Computed values

[GGA-PBEsol] hexagonal MoSTe (P6_3mc, #186), atomically thin sheet, 2 layers thick: computed VBM–CBM gap = 0.00 eV
[GGA-PBEsol] cubic Ag2O (Pn-3m): computed VBM–CBM gap = 0.00 eV [measured: band gap 1.2 eV (300 K)]
[HSE06@PBE] orthorhombic Si2GeN4 (Imma, #74): computed VBM–CBM gap = 3.04 eV
[HSE06@PBE] orthorhombic Cd3SSeTe (Imm2, #44), (100) face, 6.6 Å slab: computed VBM–CBM gap = 1.90 eV
[PBE+D3] rhombohedral AlLaO3: computed VBM–CBM gap = 4.00 eV [measured: band gap 5.6 eV (single crystal, optical measurement)]
[GGA-PBEsol] InGaBP3 (P3m1), (11-20) surface, 5.6 Å film: computed VBM–CBM gap = 0.00 eV
[PW91] tetragonal ordered Hf0.5Zr0.5N (P4/mmm, #123), (110) face, 11.3 Å slab: computed VBM–CBM gap = 0.00 eV
[PBE0@PBE] α-PbF2 (Pnma, #62), (010) face, 5.8 Å slab: computed VBM–CBM gap = 6.45 eV [measured: bulk PbF2 (phase not stated): band gap 5.8 eV (300 K)]
[GGA-PBEsol] AlN, (10-10) face, 13.5 Å slab: computed VBM–CBM gap = 2.69 eV [measured: bulk AlN (wurtzite, P63mc): band gap 6.3 eV (298 K)]
[GGA-PBE] monoclinic NiRuGe2 (P2_1, #4): computed VBM–CBM gap = 0.00 eV
[r2SCAN meta-GGA] low quartz (SiO2), (0001) face, 7.3 Å slab: computed VBM–CBM gap = 4.32 eV [measured: bulk SiO2 (α-quartz, P3121): band gap 8.9 eV]
[GGA-PBEsol] β-Si3N4 (P63/m), (0001) surface, 5.9 Å film: computed VBM–CBM gap = 2.19 eV [measured: bulk Si3N4 (amorphous): band gap 5.0 eV (298 K)]
[HSE06@PBE] trigonal Bi2Mg2Sr (P-3m1, #164), (11-20) face, 4.8 Å slab: computed VBM–CBM gap = 1.75 eV
[vdW-DF2] PbO (Pmn21), sheet, 4 layers: computed VBM–CBM gap = 1.83 eV [measured: bulk PbO (phase not stated): band gap 2.76 eV]
[DFT-LDA] cubic AgTe3 (Im-3m, #229): computed VBM–CBM gap = 0.00 eV [measured: AgTe3 (phase not stated): band gap 0 eV (a metal, no gap)]
[DFT-LDA] rhombohedral SnSb2Se2Te2 (R3m, #160), atomically thin sheet, thickness 1 layer: computed VBM–CBM gap = 0.39 eV
[GGA-PBE] ReWS2Se2 (P-6m2): computed VBM–CBM gap = 0.00 eV
[PBE+D3(BJ)] In5P2AsSb2 (Cm), (010) surface, 6.5 Å film: computed VBM–CBM gap = 0.49 eV
[GGA-PBE] tetragonal ordered BeSe0.5S0.5 (P-4m2, #115): computed VBM–CBM gap = 2.51 eV
[GGA-PBEsol] hexagonal HfSi (P6_3/mmc, #194), (10-10) face, 12.9 Å slab: computed VBM–CBM gap = 0.00 eV
[GGA-PBE] monoclinic ordered In0.6Ga0.4As (Cm, #8), (010) face, 6.4 Å slab: computed VBM–CBM gap = 0.47 eV
[HSE06 hybrid DFT] TiSnS4, (110) film, about 8 Å thick (on the ordered crystal's own axes), with Se for the outermost S: computed VBM–CBM gap = 1.32 eV
[HSE06@PBE] t-HfO2, (100) face, 3.6 Å slab: computed VBM–CBM gap = 5.69 eV [measured: bulk HfO2 (phase not stated): band gap 5.8 eV]
[HSE06@PBE] orthorhombic Ta2O5 (Pmmn, #59), (010) face, 13.1 Å slab: computed VBM–CBM gap = 2.89 eV [measured: bulk Ta2O5 (phase not stated): band gap 4.2 eV (300 K)]